{"formula": "Al3RuY", "sg": "Pm-3m", "xc": "r2SCAN meta-GGA", "density [g/cm³]": 5.12, "energy above competing phases [meV/atom]": 67, "cohesive energy [eV/atom]": 4.88, "states at Fermi level [per eV per atom]": 0.35}
{"formula": "MnO", "sg": "I-4m2", "xc": "r2SCAN+U", "volume [Å³ per atom]": 13.2, "experiment": "MnO (Fm-3m): volume = 10.96 Å³/atom (diffraction)"}